Computed values

| formula | symmetry | case | functional | remark | V/N [Å^3/atom] | observed |
|---|---|---|---|---|---|---|
| ordered Ga₀.₈Al₀.₂P | I4̄m2 | at 4.5 GPa | CHGNet 0.3.0 (machine-learned potential) | - | 19.8 | - |
| TlSe-type In₀.₅Ga₀.₅Te | I4/mcm | +3% uniaxial strain along [100] | PBEsol | - | 29.0 | - |
| Ga7P2Bi2Sb3 | R3m | at 2 GPa | PBEsol | - | 26.0 | - |
| Nb₃Ru | Cmcm | +3% biaxial strain in the (001) plane | PET-OMAD-S (machine-learned potential) | - | 16.8 | - |
| ordered Si₀.₅Ge₀.₅ | P4̄m2 | - | PET-OMat-S (machine-learned potential) | - | 22.0 | - |
| WRe₂S₄Se₂ | P6̄m2 | - | rev-vdW-DF2 | - | 19.7 | - |
| C4H3RuO4P | Cc | - | SevenNet-l3i5+D3(BJ) (machine-learned potential) | doubtful: it relaxed to a cell whose proportions differ from the given one's by over 8% | 14.8 | - |
| FeMnPtPd₂Ni₃ | Pm | at 3 GPa | PET-OMat-S (machine-learned potential) | - | 12.8 | - |
| ZnSb₂O₆ | C2/m | at 15 GPa | r²SCAN | - | 11.0 | ZnSb2O6 (P42/mnm) at ambient pressure: volume 11.19 Å³/atom (diffraction) |
| CoRuP₂ | P2₁/m | - | PET-OMat-S (machine-learned potential) | - | 12.7 | - |
| C₆HBr₂N₃O₆ | C2 | at 1.5 GPa | r2SCAN+D3(BJ) | - | 12.8 | C6HBr2N3O6 (C2) at ambient pressure: volume 14.61 Å³/atom (296 K, diffraction) |
| Mn₇Pd₉ | I4/mmm | - | HISS | - | 15.5 | - |
| Fe2Pd9Bi | I4/mmm | at 10 GPa | SevenNet-0 (machine-learned potential) | not the ground state | 14.9 | - |
| Ti9Cd3CN2 | P-3m1 | - | PBEsol | - | 14.3 | - |
| α-NiMoO₄ | - | +1.6% biaxial strain in the (001) plane | r²SCAN | - | 12.4 | - |
| Ba₂Au₃Pb₄As | P4̄m2 | - | PBEsol | - | 28.1 | - |
| YBa₂Ag₃O₆ | P4/mmm | at 8 GPa | MACE-MPA-0 (machine-learned potential) | - | 16.3 | - |
| Ni9Al2Si | P4/mmm | at 6 GPa | r²SCAN | - | 10.5 | - |
| BaPt2P | I41/amd | +4.5% biaxial strain in the (110) plane | PET-OMat-S (machine-learned potential) | - | 27.6 | - |
| Mn₂CoAl₂B₂ | Cmmm | - | SevenNet-0 (machine-learned potential) | doubtful: it relaxed to a cell whose proportions differ from the given one's by over 8% | 9.9 | - |
| Y₂OS₂ | P2₁/c | - | PBEsol | - | 18.6 | volume 19.20 Å³/atom (293 K, diffraction) |
| Al₂B₆N₅P₃ | P3m1 | - | r²SCAN | - | 9.3 | - |
| Ag₂MgCl₂I₂ | I4/mmm | at 1.5 GPa | r²SCAN | - | 26.4 | - |
| TaFe₂B₄ | Immm | - | PBEsol | - | 8.4 | - |
| CoNiGeSi3 | R3m | - | r²SCAN | - | 13.2 | - |
| LiO2 | Pa-3 | at 10 GPa | PBEsol | - | 8.0 | LiO2 (Fm-3m) at ambient pressure: volume 8.59 Å³/atom (diffraction) |
| Rb₂NiCl₅ | I4mm | - | PBEsol | - | 28.4 | - |
| PdFe₄ | C2/m | - | PBEsol | doubtful: it relaxed to a cell whose proportions differ from the given one's by over 8% | 12.0 | - |
| Rb2CaSe2O8 | R-3m | -2.25% biaxial strain in the (0001) plane | PBEsol | - | 15.0 | - |
| MgCuAgI4 | Aem2 | - | PET-OMat-S (machine-learned potential) | - | 36.3 | - |
| CaRuCuSi₂ | I4̄m2 | -1.5% biaxial strain in the (001) plane | PET-OMat-S (machine-learned potential) | - | 16.3 | - |
| Sr₃In₄O₉ | R32 | - | PBEsol | - | 14.6 | - |